First-principles data

According to r2SCAN+U, MgCoCr4O8 in I-4m2 has a mean atomic volume of 10 Å³ per atom.
According to r2SCAN+rVV10, C10H26O6P2Sn in P-1 has a mean atomic volume of 9 Å³ per atom. In the lab, it shows a volume of 9.46 Å³/atom (150 K, diffraction).
At the r2SCAN+rVV10 level, PuI3 in Cmcm shows a mean atomic volume of 37 Å³ per atom.
According to DFT-r2SCAN, Ba3Cr2S6 in R-3c has a mean atomic volume of 24 Å³ per atom.
At the DFT-r2SCAN level, Y2O2Te in I4/mmm shows a mean atomic volume of 19 Å³ per atom.
According to r2SCAN+rVV10, Ge2SiS4 in P2_1/c has a mean atomic volume of 23 Å³ per atom.
According to r2SCAN+rVV10, Mo3Te2Se4 in P3m1 has a mean atomic volume of 23 Å³ per atom.
According to DFT-r2SCAN, Li4Be3(AsO4)3Cl in P-43n has a mean atomic volume of 12 Å³ per atom. When it is measured, the volume is 12.15 Å³/atom (298 K, diffraction).
According to r2SCAN+U, CaFeV(P2O7)2 in P1 has a mean atomic volume of 13 Å³ per atom.
According to DFT-r2SCAN, BaCaGaF7 in P2/c has a mean atomic volume of 14 Å³ per atom.
At the DFT-r2SCAN level, SnWO4 in P2_13 shows a mean atomic volume of 17 Å³ per atom. Experiment gives SnWO4 (Pnna) a volume of 13.65 Å³/atom (diffraction).
At the r2SCAN+U level, Sr3Ta2VO9 in P-3m1 shows a mean atomic volume of 13 Å³ per atom.
According to DFT-r2SCAN, NiAsSe in P2_13 has a mean atomic volume of 17 Å³ per atom. As measured, it has a volume of 16.66 Å³/atom (diffraction).
According to DFT-r2SCAN, LaCu2ScO2Se2 in P4mm has a mean atomic volume of 16 Å³ per atom.
According to DFT-r2SCAN, SrHfSi3O9 in P-6c2 has a mean atomic volume of 14 Å³ per atom.
According to DFT-r2SCAN, Ag2CdGeS4 in I-42m has a mean atomic volume of 23 Å³ per atom.
According to r2SCAN+U, beta1-K2UF6 has a mean atomic volume of 15 Å³ per atom. In experiments on it, the volume is 15.49 Å³/atom (diffraction).
According to DFT-r2SCAN, LN-type ZnSnO3 has a mean atomic volume of 11 Å³ per atom.
According to DFT-r2SCAN, MnP-type PtGe has a mean atomic volume of 16 Å³ per atom. When it is measured, the volume is 16.08 Å³/atom (diffraction).
At the DFT-r2SCAN level, glaserite-type K3ScV2O8 shows a mean atomic volume of 15 Å³ per atom. When it is measured, the volume is 15.36 Å³/atom (293 K, diffraction).
According to r2SCAN+rVV10, Rb2AgIrCl6 in Fm-3m has a mean atomic volume of 25 Å³ per atom.
At the r2SCAN+rVV10 level, Ca6N2Te3 in R-3c shows a mean atomic volume of 25 Å³ per atom.
According to r2SCAN+rVV10, In2GaF5 in C2/c has a mean atomic volume of 17 Å³ per atom.
According to r2SCAN+rVV10, FeOCl-type TiNI has a mean atomic volume of 21 Å³ per atom. When it is measured, the volume is 20.68 Å³/atom (diffraction).